Computed values

Q: What does DFT-r2SCAN give for TiRhSn (F-43m)?
A: The shear modulus is 34 GPa and the Young's modulus is 95 GPa.

Q: What does revTPSS give for NiZnAs (F-43m)?
A: The density is 7.55 g/cm³ and the states at Fermi level is 0.39 per eV per atom.

Q: What does the study of adsorption in HSE06+D4 (starting from r2SCAN's structures) give for a (101)-oriented surface of ZnSc₂Se₄ (Pnma, #62) (slab: large)?
A: The adsorption energy of CO by HSE06+D4 is -0.69 eV.

Q: What does DFT-r2SCAN give for SrInVO₅ (C2/c, #15)?
A: The formation energy is -2.63 eV per atom.

Task: estimate the DFT-r2SCAN result for YUO₄ (I4₁/amd, #141).
Answer: magnetic moment 0.17 μB per atom

Q: What does DFT-r2SCAN give for Ga₂₇AsN₂₆ (F4̄3m, #216)?
A: The volume is 11.8 Å³ per atom.

Q: What does DFT-r2SCAN give for Zr₃GeO₈ (Fmm2, #42)?
A: The density is 5.89 g/cm³, the energy above competing phases is 85 meV/atom and the cohesive energy is 6.83 eV/atom.

Task: estimate the DFT-r2SCAN result for a (101̄0)-oriented surface of MAX-phase Zr₂InN (remark: on (10−10)).
Answer: barrier to splitting gaseous H2 in r2SCAN 0 eV

Q: What does DFT-r2SCAN give for Li₂Sr₃Y₂Mg₁₁N₁₂ (C2/m, #12)?
A: The bulk modulus is 113 GPa.

Task: estimate the DFT-HSE06 result for SrNiSi₄O₁₀ (P4/ncc, #130).
Answer: theoretical least direct gap 4.07 eV and density 3.20 g/cm³

Task: estimate the DFT-r2SCAN result for MgMo2O7 (Pa-3).
Answer: density 3.06 g/cm³ and cohesive energy 5.59 eV/atom

Q: What does DFT-r2SCAN give for a (001)-oriented surface of ZrW₄Zn (P4/nmm, #129)?
A: The surface energy is 1.21 J/m².

Q: What does DFT-r2SCAN give for a (100)-oriented surface of wurtzite-derived Mg₂PN₃?
A: The surface energy is 1.52 J/m².

Task: estimate the DFT-HSE06 result for TaVO4 (P2/c).
Answer: theoretical band gap 2.98 eV

Task: estimate the an estimate of Ce³⁺'s light (PBEsol ΔSCF and a learned potential's force constants, scaled to measurement) result for LiBaGa₂AlN₄ (I4/m, #87).
Answer: estimated energy of Ce³⁺'s 5d-4f emission 1.98 eV

Q: What does DFT-HSE06 give for Rb₃SnBr₆ (R3̄, #148)?
A: The theoretical least direct gap is 1.28 eV and the theoretical band gap with spin-orbit coupling is 1.06 eV.

Q: What does DFT-r2SCAN give for a (110)-oriented surface of PrNiSn₃ (Cmmm, #65) (spin-unpolarized)?
A: The surface energy is 0.91 J/m².

Task: estimate the r2SCAN+rVV10 result for a (100)-oriented surface of In₄SnBi₄ (I4/m, #87).
Answer: surface energy 0.38 J/m²

Q: What does DFT-r2SCAN give for IrPd2B (Pnma)?
A: The formation energy is -0.07 eV per atom.

Q: What does DFT-r2SCAN give for LiNi₄Ga₃Rh₄O₁₆ (P4̄m2, #115) (remark: the magnetic order is undecided)?
A: The largest atomic moment is 1.46 μB, the magnetisation is 0.24 T, the size of the spin polarisation at Fermi level is 100 % and the lead of parallel spins over the best other order is 2 meV per magnetic atom.

Task: estimate the DFT-r2SCAN result for Ca₃N₂ (C2/m, #12).
Answer: density 2.67 g/cm³, energy above competing phases 59 meV/atom and cohesive energy 4.06 eV/atom
Experiment gives Ca3N2 (cubic, Ia-3) a density of 2.54 g/cm³.

Q: What does r2SCAN+rVV10 give for Pr₄YAu₂Bi (I4/mcm, #140)?
A: The formation energy is -0.78 eV per atom.

Q: What does DFT-r2SCAN give for Zr₄NbSi₄ (Pnma, #62)?
A: The formation energy is -0.95 eV per atom.

Q: What does DFT-r2SCAN give for KInO₂ (P6₃/mmc, #194)?
A: The bulk modulus is 100 GPa.